Calculated properties

PBE run on Ba2SnTiO6 (space group P4/mmm), +2% uniaxial strain along [100] finished: volume = 14.0 Å³/atom
PBE+U run on Ba2NiZn2F10 (space group C2/m) finished: lattice constant a = 18.79 Å, lattice constant b = 6.030 Å, lattice constant c = 8.057 Å, β of the conventional cell = 111.2 °
PBE+D4 run on MgTe (space group F-43m) finished: volume = 33.9 Å³/atom; vs lab value: MgTe (P63mc): volume 32.42 Å³/atom (diffraction)
PBEsol run on Hf2ZrSiO8 (space group I-4m2, no. 119), ε_biax = -0.75% in the (001) plane finished: volume = 11.9 Å³/atom